Simulation summary

We ran DFT (PBEsol) on YSc2InN (space group P4/mmm) (+1.5% uniaxial strain along [110]) and found that its D(E) averaged from about 0.2 eV below to about 0.2 eV above EF is 0.461 states/eV per atom, its strain-induced change in total energy is 2.784 meV per atom and its uniaxial stress (+ tensile, − compressive) is 3.138 GPa.

When zinc-blende ZnSe (space group F-43m) (-3% uniaxial strain along [001]) is calculated with GW (G₀W₀@HSE06), the computed minimum direct energy gap is 2.849 eV. Experiment gives unstrained ZnSe (F-43m) a band gap of 2.67 eV (300 K, direct).

When Pd5Sn (space group C2/m) (-3% biaxial strain in the (010) plane) is calculated with PET-OMat-S (machine-learned potential) (remark: without LO-TO splitting), the top zone-centre optical mode is 215 1/cm.

When tetragonal MgNiO2 (space group I41/amd, tetragonal) (+2% biaxial strain parallel to (001)) is calculated with DFT (PBEsol) (remark: not the ground state), the magnetization M is 0.45 Bohr magnetons per atom.

We ran optB88-vdW on L12 VPd3 (+0.8% biaxial strain parallel to (111)) (remark: not the ground state) and found that its volume per atom is 14.9 Å³/atom. As measured, unstrained VPd3 (I4/mmm) has a volume of 14.34 Å³/atom (diffraction).

When rhombohedral Ca4P2ClI (space group R-3m, rhombohedral) is calculated with r2SCAN meta-GGA, the heat of formation is -1.82 eV per atom.

When orthorhombic AuBiOSe (space group Cmme, orthorhombic) is calculated with DFT-LDA, the bulk modulus K is 97 GPa.

We ran DFT (PBEsol) on tetragonal ZrPbTe (space group P4/nmm, tetragonal) and found that its bulk modulus K is 85 GPa.

We ran HSE06 hybrid DFT on Gd3AlC (space group Pm-3m) (remark: without LO-TO splitting) and found that its top zone-centre optical mode is 264 1/cm.

We ran DFT (PBEsol) on tetragonal Cu4Co4Pt2MnNi (space group I4/mmm, tetragonal) and found that its heat of formation is 0.08 eV per atom.

We ran PET-MAD-S 1.6 (machine-learned potential) on TiNbMoCu (space group F-43m) (+0.5% biaxial strain in the (001) plane) and found that its lowest Γ-point phonon frequency excluding acoustic modes (imaginary reported as negative) is 167.9 1/cm.

We ran TASK on tetragonal MgCu2GeO4 (space group I-4, tetragonal) and found that its computed E_gap is 0.00 eV.

When rocksalt lead telluride (+1.5% [110] uniaxial strain) is calculated with GFN1-xTB (tight binding), the volume per atom is 30.2 Å³/atom. Experiment gives unstrained PbTe (Fm-3m) a volume of 33.36 Å³/atom (120 K, diffraction).

We ran SevenNet-l3i5 (machine-learned potential) on ZnS (space group P3m1) and found that its volume per atom is 20.3 Å³/atom. As measured, ZnS (8-layer polytype, P63mc) has a volume of 19.71 Å³/atom (diffraction).

When rhombohedral RbTlSn2Cl6 (space group R3, rhombohedral) is calculated with PET-OMAD-S (machine-learned potential), the bulk modulus K is 12 GPa.

We ran DFT (PBEsol) on rhombohedral LiLuC2O6 (space group R-3, rhombohedral) and found that its volume per atom is 10.4 Å³/atom.

When monoclinic RbCsTl2BrCl3 (space group Pm, monoclinic) is calculated with r2SCAN meta-GGA, the computed E_gap is 3.69 eV.

When tetragonal CdSiN2 (space group I-42d, tetragonal) (+2.4% biaxial strain parallel to (001)) is calculated with r²SCAN+D4 (remark: without LO-TO splitting), the top zone-centre optical mode is 917 1/cm.

When orthorhombic YAl2N3 (space group Cmc21, orthorhombic) is calculated with r2SCAN meta-GGA, the density is 4.124 g cm⁻³, the mean nearest-neighbour (NN) spacing is 1.946 angstrom, the unit-cell edge length a is 10.13 angstrom, the cell length b is 5.737 angstrom, the c is 5.126 angstrom and the Y-site bond length averaged over the 4 nearest neighbours is 2.318 angstrom.

When monoclinic SrKTlO2 (space group C2/m, monoclinic) is calculated with r²SCAN+D3(BJ), the ε(0) is 11.7.

When KGaH2 (space group Cmcm) is calculated with MACE-MPA-0 (machine-learned potential), the heat of formation is -0.28 eV per atom.

We ran r2SCAN meta-GGA on rhombohedral Mg6SeTe5 (space group R3, rhombohedral) (remark: without LO-TO splitting) and found that its top zone-centre optical mode is 279 1/cm.

We ran HSE12 on rhombohedral cadmium sulfide (space group R3m, rhombohedral) and found that its computed E_gap is 2.46 eV. Experimentally, CdS (greenockite, P63mc) has a band gap of 2.4 eV.

When tetragonal Mo2IrSi3 (space group P4/mmm, tetragonal) is calculated with LAK, the computed E_gap is 0.00 eV.

We ran HSE06 hybrid DFT on BaSrIn4O8 (space group P-31m) and found that its computed E_gap is 2.72 eV.

We ran mBEEF on BeHg4Te5 (space group I-4) and found that its heat of formation is -0.28 eV per atom.

We ran DFT (PBEsol) on trigonal Hf2NbC3 (space group P-3m1, trigonal) (+0.8% [0001] uniaxial strain) (remark: without LO-TO splitting) and found that its top zone-centre optical mode is 641 1/cm.

We ran HSE06 hybrid DFT on chalcopyrite magnesium silicon phosphide (+2.25% shear deformation between [100] and [001]) and found that its computed E_gap is 1.97 eV. Measurements on unstrained MgSiP2 (chalcopyrite, I-42d) find a band gap of 2.34 eV (UV-vis-NIR transmittance).

When CaIn2O4 (space group Cmcm) (+0.5% biaxial strain in the (100) plane) is calculated with SevenNet-l3i5+D3(BJ) (machine-learned potential), the strain-induced change in total energy is 0.569 meV per atom and the average in-plane stress (tensile positive) is 1.406 GPa.

When TaGaAl2 (space group I4/mmm) is calculated with r2SCAN meta-GGA, the volume per atom is 15.6 Å³/atom.

When triclinic vanadium pentoxide (space group P-1, triclinic) is calculated with rVV10, the volume per atom is 13.2 Å³/atom. In the lab, V2O5 (Pmmn) shows a volume of 12.65 Å³/atom (diffraction).

When PbO2 (space group Pnnm) (at 4.5 GPa) is calculated with DFT-LDA (remark: without LO-TO splitting), the top zone-centre optical mode is 662 1/cm. As measured, PbO2 (P42/mnm) at ambient pressure has a highest zone-centre phonon of 653 cm⁻¹ (Raman).